Calculated properties

[PET-OMAD-S (machine-learned potential)] ordered In0.5Ga0.5P0.5As0.5 [P3m1], under uniaxial strain of +2.25% in the [0001] direction: volume per atom = 24.4 Å3/atom
[optB88-vdW] layered NbLiO2, biaxially strained by +2% in the (11-20) plane, cell otherwise fixed: hole conductivity effective mass (directional harmonic mean) = 0.678 m0
[optB86b-vdW] YReOs2Si2 [Cmmm], at 6 GPa: theoretical band-gap energy = 0.00 eV
[DFT-PBE] PtSi [Pnma], pressurized to 12 GPa: density of states N(E) averaged over approximately E_F ± 0.2 eV = 0.230 states/eV per atom
[DFT-PBEsol] BaCsBr3 [Pnma], at the lattice parameters of CsPbBr3: hole conductivity effective mass (directional harmonic mean) = 2.176 m0
[DFT-PBEsol] W2TaN3 [P-6m2], +2% strain along [0001], no Poisson relaxation: theoretical band-gap energy = 0.00 eV
[DFT-PBE] PdSi [P2_13]: crystallographic density D_x = 7.684 g/cm^3, ⟨d_NN⟩ = 2.579 Å, cell parameter a = 4.881 Å, mean distance d_avg of the 13 nearest atoms from the Pd site = 2.803 Å [measured: PdSi (MnP type, Pnma): density 7.693 g/cm³ (X-ray density)]
[WC] AgCs2PBr6 [P4/mmm] (remark: doubtful: it includes the strain energy of another functional's geometry): formation energy from the elements = -1.16 eV atom⁻¹
[rSCAN] ordered Si0.5Sn0.5 [Pm-3m] (remark: doubtful: it includes the strain energy of another functional's geometry): formation energy from the elements = 0.68 eV atom⁻¹
[DFT-PBEsol] Sn2Ni8ZrBa [Cmmm], under uniaxial strain of -2.25% in the [100] direction: density of states N(E) averaged over approximately E_F ± 0.4 eV = 0.966 states/eV per atom
[SevenNet-l3i5+D3(BJ) (machine-learned potential)] AlInO3 [R3m], under uniaxial strain of +1.6% in the [0001] direction (remark: without LO-TO splitting): highest Γ-point phonon frequency = 624 1/cm
[GW (G0W0@PBE)] antifluorite Na2Se [Fm-3m]: theoretical band-gap energy = 3.54 eV
[r2SCAN+rVV10] Sn2S3Se [P2/m] (remark: doubtful: it includes the strain energy of another functional's geometry): formation energy from the elements = -0.55 eV atom⁻¹
[DFT-PBE] Y3Si6N11 [P4bm], under uniaxial strain of -2% in the [001] direction: hole conductivity effective mass (directional harmonic mean) = 1.667 m0, strain energy = 4.505 meV per atom, longitudinal stress in uniaxial tension (+) or compression (−) = -5.795 GPa
[DFT-PBE] C15 Zn2Zr [Fd-3m]: volume per atom = 16.9 Å3/atom [measured: volume 16.86 Å³/atom (diffraction)]
[PET-OMat-S (machine-learned potential)] CuCoW4 [R-3m]: softest optical mode frequency at q = 0 (negative if unstable) = -83.55 1/cm
[DFT (r2SCAN)] BaMgOS [Cmcm]: static dielectric constant = 17.6
[rigid-ion Morse (force field)] SnTiBa2O6 [P4/mmm], (001) biaxial strain, ε = -2%: strain energy = 9.391 meV per atom, mean in-plane stress σ_∥ (positive = tensile) = -5.816 GPa
[PET-MAD-S 1.6 (machine-learned potential)] ordered Ga0.5Al1.5O3 [Cm], (100) biaxial strain, ε = -2%: volume per atom = 9.5 Å3/atom
[DFT-PBE] NbTi3O8 [Immm] (remark: doubtful: the average over energy may be far from the value at the Fermi level itself, and can even change the other way): density of states N(E) averaged over approximately E_F ± 0.4 eV = 0.356 states/eV per atom
[PBE0@PBE] ordered In0.375Al0.625N [P3m1], +1.5% shear, axes [1-100] and [0001]: theoretical smallest valence-to-conduction band gap at the same k-point = 2.115 eV
[HSE06@PBE] Ga3In2AlN6 [Cm]: theoretical band-gap energy = 2.06 eV
[rVV10] 1T-NbSe2 [P-3m1]: formation energy from the elements = -0.78 eV atom⁻¹
[DFT-PBE] TaGa [Cmmm], under uniaxial strain of -1.5% in the [010] direction: softest optical mode frequency at q = 0 (negative if unstable) = 56.25 1/cm
[DFT-PBE] ε-FeSi [P2_13]: softest optical mode frequency at q = 0 (negative if unstable) = 207.2 1/cm
[DFT (r2SCAN)] c-BN, under uniaxial strain of +3% in the [111] direction: theoretical band-gap energy = 4.89 eV [measured: unstrained BN (cubic, F-43m): band gap 6.4 eV]
[BLYP] PbAuNi2 [Fm-3m]: formation energy from the elements = 0.17 eV atom⁻¹
[PBE+D3] Cd6SeTe5 [Cm]: conduction-band effective mass = 0.06 m0
[DFT (r2SCAN)] ReMoSe4, nanosheet, isotropic in-plane strain of +1%: density of states N(E) averaged over approximately E_F ± 0.2 eV = 0.423 states/eV per atom
[LAK] GeTiSe4 [Cmmm]: formation energy from the elements = -0.44 eV atom⁻¹
[SevenNet-l3i5 (machine-learned potential)] Al2S3 [R-3c], (0001) biaxial strain, ε = +3%: strain energy = 18.58 meV per atom, mean in-plane stress σ_∥ (positive = tensile) = 5.408 GPa
[optB88-vdW] rock-salt CdS [Fm-3m]: formation energy from the elements = -0.67 eV atom⁻¹ [measured: CdS (α, wurtzite, P63mc): formation enthalpy -34.5 kcal/mol (298 K)]